## iron (Fe) in Fm-3m, No. 225
DFT-PBEsol results
remark: doubtful
volume: 9.9 Å³ per atom
lab value: volume 11.58 Å³/atom (diffraction)

## In4Al2Sb3As3 in Pmm2, No. 25
PET-OMAD-S (machine-learned potential) results
remark: without LO-TO splitting
highest zone-center phonon: 325 cm⁻¹

## TiMoRu6 in P-6m2, No. 187, +1.6% biaxial strain in the (11-20) plane
DFT-PBEsol results
calculated band gap: 0.00 eV

## WMoSe3Te in P3m1, -2.4% biaxial strain in the (0001) plane
PBE+D3(BJ) results
hole mass (harmonic mean over directions): 1.780 m_e
energy relative to the unstrained cell: 16.84 meV/atom
mean in-plane stress, positive in tension: -5.525 GPa

## CsCl-type LaMg
DFT (LDA) results
volume: 28.7 Å³ per atom
lab value: volume 31.29 Å³/atom (diffraction)

## Ba2ZrPbO6 in P4/mmm, No. 123
DFT-HSE06 results
calculated band gap: 2.39 eV

## In4ScAlN6 in P3m1, No. 156, at 20 GPa
DFT-PBEsol results
volume: 12.9 Å³ per atom

## AuReO4 in I41/a
PBEsol+U results
electron effective mass: 0.55 electron masses

## zinc tin nitride (ZnSnN2) in R-3m, No. 166
optB88-vdW results
remark: without LO-TO splitting
highest zone-center phonon: 532 cm⁻¹

## RbKBrI in P4/mmm, No. 123, +1.2% biaxial strain in the (001) plane
DFT-PBE results
hole mass (harmonic mean over directions): 1.336 m_e
energy relative to the unstrained cell: 1.044 meV/atom
mean in-plane stress, positive in tension: 0.317 GPa

## Zr3Si3N8 in P-6
MACE-MPA-0 (machine-learned potential) results
volume: 13.5 Å³ per atom

## Zn2SnGeN4 in Pc, No. 7
DFT-PBEsol results
remark: without LO-TO splitting
highest zone-center phonon: 710 cm⁻¹

## Ge3S2Se in I4/mmm
DFT-PBEsol results
lowest optical phonon at the zone centre (negative if imaginary): -95.63 cm⁻¹

## CuNi4GaSe8 in F-43m, No. 216, +1.5% biaxial strain in the (110) plane, other dimensions held
DFT-PBEsol results
remark: doubtful
mean in-plane stress, positive in tension: 2.817 GPa

## HfTi2SiO8 in Pm, No. 6, +1.5% uniaxial strain along [010]
DFT-r2SCAN results
volume: 10.3 Å³ per atom

## GaInN2 in P3m1
DFT-r2SCAN results
remark: without LO-TO splitting
highest zone-center phonon: 661 cm⁻¹

## NbAl5 in P6_322, No. 182, +1.6% uniaxial strain along [0001]
PET-MAD-S 1.6 (machine-learned potential) results
volume: 16.1 Å³ per atom

## tetragonal rutile tin dioxide
DFT (LDA) results
lowest optical phonon at the zone centre (negative if imaginary): 31.93 cm⁻¹

## BiSbSe3 in Cm, No. 8
PBE+D3(BJ) results
mean distance from the Se site to its first shell of neighbours: 2.928 Å

## Sc2AlN3 in P-3m1, No. 164
DFT-r2SCAN results
elastic Debye temperature: 924.8 K

## Ti5VC4 in P-3m1
LAK results
calculated band gap: 0.00 eV

## PtAgCuIn in Pmmm
DFT-r2SCAN results
density of states within about 0.2 eV of the Fermi level: 0.356 states/eV per atom
mean Fermi velocity: 8.154 10⁵ m/s

## PdAg3 in P-6m2, No. 187
EAM (force field) results
bulk modulus: 113 GPa

## gamma-molybdenum monocarbide, +0.75% shear strain between [1-100] and [11-20]
PET-OMAD-S (machine-learned potential) results
remark: without LO-TO splitting
highest zone-center phonon: 592 cm⁻¹

## NaLi2NiF6 in P2_1/c, No. 14
PBE+U results
lattice constant a: 5.370 Å
lattice constant b: 5.307 Å
lattice constant c: 9.409 Å
β of the conventional cell: 123.5 °

## HfFeSe in F-43m, No. 216, -1.2% uniaxial strain along [111]
PET-OMAD-S (machine-learned potential) results
volume: 15.8 Å³ per atom

## RuNbO4 in Cmmm
DFT (LDA) results
magnetic moment: 0.00 μB per atom

## MgAl2 in Cmcm, No. 63
DFT-r2SCAN results
density: 2.434 g/cm³
mean distance to the nearest neighbour: 2.888 Å
lattice constant a: 4.150 Å
lattice constant b: 12.48 Å
lattice constant c: 4.125 Å

## Ni3Ga2Sb2 in C2/m, No. 12, -1.5% uniaxial strain along [100]
DFT-PBE results
longest distance from Ga to its first shell of neighbours: 2.494 Å
mean transverse strain: 0.386 %

## MgCdSSe in Pmm2, on the lattice of MgZnSSe
HSE06@PBE results
calculated band gap: 2.83 eV

## Sr2HfTiO6 in Pmm2, -1.5% biaxial strain in the (010) plane
DFT-PBE results
remark: doubtful
electron effective mass: 0.90 electron masses

## PbGeSeS3 in P1
DFT-PBEsol results
remark: doubtful
electron effective mass: 0.20 electron masses